Simulation summary

We ran GGA-PBEsol on PtCu3 [Pm-3m] and found that its DOS near EF (about ±0.2 eV) is 0.463 states/eV per atom, its G_VRH is 62.11 GPa, its Young's modulus (Voigt–Reuss–Hill average) is 168.6 GPa, its c11 is 243.6 GPa, its c12 is 173.5 GPa and its c44 is 91.14 GPa. Experimentally, O3RuSr (Pnma) has an ordered moment of 1.4 μB (for Ru, neutron powder diffraction). We ran GGA-PBEsol on cubic perovskite O3RuSr and found that its DOS near EF (about ±0.2 eV) is 0.609 states/eV per atom, its spin polarization near EF is 9.66 % and its max. atomic spin moment ms is 0.925 μ_B. When C2GeSi2Sn [No. 8] ((100) in-plane biaxial strain of +0.75%) is calculated with LDA, the DOS near EF (about ±0.2 eV) is 0.089 states/eV per atom, the E(ε) − E(0) is 1.546 meV atom⁻¹ and the avg. in-plane stress (+ = tension) is 2.247 GPa. We ran LDA on CCrNZr [No. 160] (remark: not the ground state) and found that its DOS near EF (about ±0.2 eV) is 0.635 states/eV per atom, its mean magnitude of the group velocity on the Fermi surface is 2.797 10⁵ m/s, its spin polarization near EF is 50.66 % and its max. atomic spin moment ms is 1.961 μ_B. We ran LDA on Na6Sn2Zn [No. 12] and found that its DOS near EF (about ±0.2 eV) is 0.113 states/eV per atom. When Au2PbSe4Zr [No. 44] is calculated with MS2, the DOS near EF (about ±0.2 eV) is 0.188 states/eV per atom. We ran GGA-PBE on GeMoSi [No. 107] (+4.5% [110] uniaxial strain, lateral dimensions fixed) (remark: doubtful) and found that its DOS near EF (about ±0.2 eV) is 0.135 states/eV per atom. When NbTiS4 [P-6m2] is calculated with GFN1-xTB (tight binding), the DOS near EF (about ±0.2 eV) is 1.167 states/eV per atom. We ran GGA-PBE on B2CoMn3 [No. 42] and found that its DOS near EF (about ±0.2 eV) is 1.132 states/eV per atom, its spin polarization near EF is 49.94 % and its max. atomic spin moment ms is 1.247 μ_B. We ran GGA-PBEsol on HfTiN2 [P-6m2] and found that its DOS near EF (about ±0.2 eV) is 0.270 states/eV per atom. We ran revPBE on β-Hf (at a pressure of 2 GPa) and found that its DOS near EF (about ±0.2 eV) is 1.953 states/eV per atom, its mean magnitude of the group velocity on the Fermi surface is 3.834 10⁵ m/s, its c11 is 74.86 GPa, its c12 is 119.6 GPa and its c44 is 55.46 GPa. When GeSiTa [No. 8] is calculated with LDA, the DOS near EF (about ±0.2 eV) is 0.264 states/eV per atom.